Compound & Symmetry & observed & Method & Volume [Å3/atom] \\
\hline
Cu$_2$SrO$_3$ & Cmmm & - & r2SCAN meta-GGA & 13 \\
Ga$_4$CdP$_4$S & R3m & - & r2SCAN+rVV10 & 21 \\
Al$_3$Sc$_2$Y$_3$O$_{12}$ garnet & - & volume = 11.55 Å³/atom (diffraction) & r2SCAN+rVV10 & 12 \\
ZnCa$_4$O$_5$ & R-3m & - & r2SCAN meta-GGA & 13 \\
Cs2InH5 & P4/mmm & - & r2SCAN+rVV10 & 22 \\
BiIn$_8$As$_7$ & F-43m & - & r2SCAN meta-GGA & 30 \\
GeSiO3 & R-3 & - & HSE06+D3 & 12 \\
CuPdSr & Pnma & - & r2SCAN meta-GGA & 21 \\
NiAs$_2$O$_6$ & P-31m & - & r2SCAN+U & 10 \\
Ba5Te3I3 & C2/m & - & r2SCAN meta-GGA & 47 \\
Ru$_4$U$_2$Y$_3$ & I4/mmm & - & r2SCAN meta-GGA & 20 \\
Hf$_5$Na$_4$O$_{12}$ & P-3m1 & - & r2SCAN meta-GGA & 14 \\